Within r²SCAN, Ir4Rh3 (I4/mmm) is found to have a density of states N(E) averaged over approximately EF ± 0.2 eV of 0.965 states/eV per atom.
Ni2CuAl (I-4m2) was studied in GGA-PBEsol, where its density of states N(E) averaged over approximately EF ± 0.2 eV equals 0.512 states/eV per atom and its average band velocity magnitude at EF equals 4.768 10⁵ m/s.
A (11-20) slab of BaSrPtSi (R3m) (10.7 Å thick) was studied in N12, where its density of states N(E) averaged over approximately EF ± 0.2 eV equals 0.841 states/eV per atom.
Ir2Ni (I4/mmm) was studied in DFT-LDA, where its density of states N(E) averaged over approximately EF ± 0.2 eV equals 1.293 states/eV per atom and its average band velocity magnitude at EF equals 4.033 10⁵ m/s.
The (110) surface of HfTiGe4 (C2/m) (5.9 Å film) was studied in optB88-vdW, where its density of states N(E) averaged over approximately EF ± 0.2 eV equals 0.471 states/eV per atom.
Within r2SCAN+SOC, a (11-20) slab of BaAg2 (P6/mmm) (12.0 Å thick) is found to have a density of states N(E) averaged over approximately EF ± 0.2 eV of 0.359 states/eV per atom.
Within GGA-PBEsol, the (100) surface of BaCoO3 (Cmcm) (5.7 Å film) is found to have a density of states N(E) averaged over approximately EF ± 0.2 eV of 0.818 states/eV per atom, a spin polarization near the Fermi level of -39.73 % and a largest single-site spin moment (m_max) of 1.415 μB.
RuRh2Co2Al5 (Cm) was studied in r2SCAN+rVV10, where its density of states N(E) averaged over approximately EF ± 0.2 eV equals 0.174 states/eV per atom.
Within GGA-PBEsol, a film with its surfaces parallel to the (010) planes of Sc2NiAs (roughly 9 angstroms thick, using the ordered phase's crystallographic axes, outermost nickel atoms replaced by platinum) is found to have a density of states N(E) averaged over approximately EF ± 0.2 eV of 0.792 states/eV per atom, a spin polarization near the Fermi level of 9.81 % and a largest single-site spin moment (m_max) of 0.183 μB.
Within GGA-PBEsol, a (100) slab of Y2ScAu (Imm2) (3.6 Å thick) is found to have a density of states N(E) averaged over approximately EF ± 0.2 eV of 1.840 states/eV per atom.
The (10-10) surface of Hf2Co3Ge (P63/mmc) (8.6 Å film) was studied in GGA-PBEsol, where its density of states N(E) averaged over approximately EF ± 0.2 eV equals 1.020 states/eV per atom.
A (110) slab of ScZrRuCo (F-43m) (4.5 Å thick) was studied in HSE, where its density of states N(E) averaged over approximately EF ± 0.2 eV equals 0.536 states/eV per atom.
Within DFT-LDA, Mn3Sn (P63/mmc) is found to have a density of states N(E) averaged over approximately EF ± 0.2 eV of 1.508 states/eV per atom, a spin polarization near the Fermi level of 56.87 % and a largest single-site spin moment (m_max) of 1.411 μB. In the lab, it shows an ordered moment of 3 μB (for Mn, by neutron diffraction).
Within r²SCAN, a (100) slab of V4Ru4Ni5 (I4/m) (4.6 Å thick) is found to have a density of states N(E) averaged over approximately EF ± 0.2 eV of 0.929 states/eV per atom.
A (100) slab of ScPd5Ag2 (I4/mmm) (6.0 Å thick) was studied in GGA-PBEsol (remark: doubtful), where its density of states N(E) averaged over approximately EF ± 0.2 eV equals 0.479 states/eV per atom.
Within GGA-PBEsol, a (101) slab of TaRh (P4/mmm) (18.2 Å thick) is found to have a density of states N(E) averaged over approximately EF ± 0.2 eV of 0.753 states/eV per atom.
A (010) slab of La6RuTe5 (C2/m) (13.4 Å thick) was studied in GGA-PBEsol, where its density of states N(E) averaged over approximately EF ± 0.2 eV equals 0.829 states/eV per atom.
Zr2Zn3 (P4/mbm) was studied in r²SCAN, where its density of states N(E) averaged over approximately EF ± 0.2 eV equals 0.325 states/eV per atom.
A (11-20) slab of Nb2V2CN3 (P3m1) (4.3 Å thick) was studied in r²SCAN, where its density of states N(E) averaged over approximately EF ± 0.2 eV equals 0.717 states/eV per atom.
A (11-20) slab of Sc2SnN (R-3m) (9.8 Å thick) was studied in GGA-PBEsol, where its density of states N(E) averaged over approximately EF ± 0.2 eV equals 0.494 states/eV per atom.
The (101) surface of NiGe4 (P4/nbm) (7.6 Å film) was studied in HSE (remark: doubtful), where its density of states N(E) averaged over approximately EF ± 0.2 eV equals 0.225 states/eV per atom.
A (11-20) slab of Ti2SnN (R3m) (7.7 Å thick) was studied in r²SCAN, where its density of states N(E) averaged over approximately EF ± 0.2 eV equals 0.579 states/eV per atom.
Within r²SCAN, the (010) surface of Ir5Pt (Cmmm) (11.6 Å film) (remark: doubtful) is found to have a density of states N(E) averaged over approximately EF ± 0.2 eV of 1.198 states/eV per atom.
The (111) surface of YGa3 (Pm-3m) (9.7 Å film) was studied in WC, where its density of states N(E) averaged over approximately EF ± 0.2 eV equals 0.430 states/eV per atom.
Within r2SCAN+D3(BJ), RhAl3 (P63/mmc) is found to have a density of states N(E) averaged over approximately EF ± 0.2 eV of 0.168 states/eV per atom.
Within r²SCAN, a (110) slab of LaScPd2 (P4/mmm) (7.2 Å thick) is found to have a density of states N(E) averaged over approximately EF ± 0.2 eV of 0.692 states/eV per atom.
Within GGA-PBEsol, a (100) slab of LaCo2AsN (Cmcm) (7.5 Å thick) is found to have a density of states N(E) averaged over approximately EF ± 0.2 eV of 0.754 states/eV per atom, a spin polarization near the Fermi level of -9.91 % and a largest single-site spin moment (m_max) of 0.697 μB.
The (10-10) surface of YCoGa (P-62m) (11.9 Å film) was studied in HSE, where its density of states N(E) averaged over approximately EF ± 0.2 eV equals 0.597 states/eV per atom.
Within HSE12, NiCu2Sn4 (C2/m) is found to have a density of states N(E) averaged over approximately EF ± 0.2 eV of 0.248 states/eV per atom.
Sr3Mg2Al4 (C2/m) was studied in HSE, where its density of states N(E) averaged over approximately EF ± 0.2 eV equals 0.446 states/eV per atom.
Within GGA-PBEsol, the (100) surface of MnAg3S4 (I-42m) (11.2 Å film) is found to have a density of states N(E) averaged over approximately EF ± 0.2 eV of 0.271 states/eV per atom, a spin polarization near the Fermi level of 96.35 % and a largest single-site spin moment (m_max) of 2.194 μB.
ScZrSnC (P63mc) was studied in r²SCAN, where its density of states N(E) averaged over approximately EF ± 0.2 eV equals 0.251 states/eV per atom.